Q: What does r2SCAN give for Sr2TeH2 (I4/mmm)?
A: The volume is 22.7 Å³/atom.

Q: What does HSE06 give for ordered Ba0.75Sr0.25Cl2 (Pm-3m) (remark: doubtful: it includes the strain energy of another functional's geometry)?
A: The energy of mixing from SrCl2 and BaCl2 in the Fm-3m structure is 5.501 meV/atom.

Task: estimate the MACE-MPA-0 (machine-learned potential) result for magnesium cadmium hafnium oxide (Mg3Cd3HfO8) (C2/m).
Answer: volume 12.8 Å³/atom

Task: estimate the PET-OMat-S (machine-learned potential) result for Ag3AuSe2 (R32).
Answer: bulk modulus 39 GPa

Task: estimate the LDA result for sodium lithium strontium sulfide (NaLi3Sr2S4) (Cm).
Answer: formation energy -1.86 eV/atom

Q: What does PBE0 give for chalcopyrite CdGeP2 (-1% equibiaxial strain in (001))?
A: The calculated band gap is 2.43 eV.
Experiment gives unstrained CdGeP2 (I-42d) a band gap of 1.8 eV (0 K).

Q: What does MACE-MPA-0 (machine-learned potential) give for Pb2HgICl3 (Cm) (remark: doubtful: it relaxed to a cell whose proportions differ from the given one's by over 8%)?
A: The transverse speed of sound in a polycrystal is 0.757 km/s and the elastic Debye temperature is 71.98 K.

Task: estimate the vdW-DF3-opt1 result for Zn6S3Se2Te (P3m1) (+0.75% equibiaxial strain in (0001)) (remark: doubtful: the gap is so narrow that the bands may be crossed or inverted).
Answer: calculated band gap 0.14 eV

Q: What does HSE06 give for the Mg-Y-Cu compound MgY2Cu (P4/mmm)?
A: The formation energy is -0.19 eV/atom.

Task: estimate the HSE06 result for B2NP (R3m) (+0.75% equibiaxial strain in (0001)).
Answer: calculated smallest direct gap 2.295 eV, energy relative to the unstrained cell 1.682 meV/atom and mean in-plane stress, positive in tension 4.092 GPa

Q: What does r2SCAN+rVV10 give for GeSnS3Te (P3m1) (-1.5% equibiaxial strain in (0001), other strain components zero)?
A: The density of states within about 0.2 eV of the Fermi level is 0.303 states/eV per atom.

Task: estimate the PBEsol result for the La-Cu-Ga-Al compound La2CuGaAl6 (P4mm).
Answer: lowest optical phonon at the zone centre (negative if imaginary) 75.21 cm⁻¹, resistivity from phonons at 300 K (in the basal plane) 31.20 μΩ cm, resistivity from phonons at 300 K (along c) 39.68 μΩ cm, electron-phonon coupling constant λ 0.251 and electrons' mean free path at 300 K 8.961 nm

Q: What does r2SCAN give for indium bismuth oxide (In3BiO7) (Cmcm)?
A: The formation energy is -1.45 eV/atom.

Q: What does PBEsol give for beryllium mercury zinc selenide (BeHg2Zn2Se5) (I-4m2)?
A: The electron effective mass is 0.05 m_e.

Task: estimate the PBEsol result for Ag3Ge (Pm-3m).
Answer: volume 16.8 Å³/atom

Q: What does GW (G0W0 from HSE06) give for In2Ca2I5Cl (Amm2)?
A: The calculated band gap is 4.48 eV.

Task: estimate the LDA (VWN) result for sodium lithium tantalum sulfide (NaLiTa2S4) (P-3m1).
Answer: calculated band gap 0.55 eV

Q: What does HSE06 give for barium lutetium fluoride (BaLuF5) (P4/mmm)?
A: The calculated smallest direct gap is 8.778 eV.

Task: estimate the SevenNet-0 (machine-learned potential) result for cadmium aluminum selenide (Cd3Al2Se6) (R3).
Answer: shear modulus (Hill average) 13.35 GPa, Young's modulus (Hill average) 33.49 GPa, elastic constant C11 38.87 GPa, elastic constant C12 12.97 GPa, elastic constant C13 12.81 GPa and elastic constant C33 51.12 GPa

Q: What does rVV10 give for thallium fluoride (TlF) (P4/nmm)?
A: The volume is 21.5 Å³/atom.
Measurements on it find a volume of 21.91 Å³/atom (diffraction).

Q: What does HSE06 give for Ga4CO4 (I-4)?
A: The density is 5.035 g/cm³, the mean distance to the nearest neighbour is 1.885 Å, the lattice constant a is 7.094 Å, the lattice constant c is 4.651 Å and the mean distance from the Ga site to its 4 nearest neighbours is 1.911 Å.

Q: What does r2SCAN give for BaLaZn2Si2 (P-3m1)?
A: The resistivity times mean free path, ρλ (along c) is 80.65 10⁻¹⁶ Ω m².

Q: What does r2SCAN give for L12 Pt3Hf?
A: The density of states within about 0.2 eV of the Fermi level is 0.054 states/eV per atom.

Task: estimate the PET-OMat-S (machine-learned potential) result for Be2Ge2P3Sb (C2).
Answer: volume 19.6 Å³/atom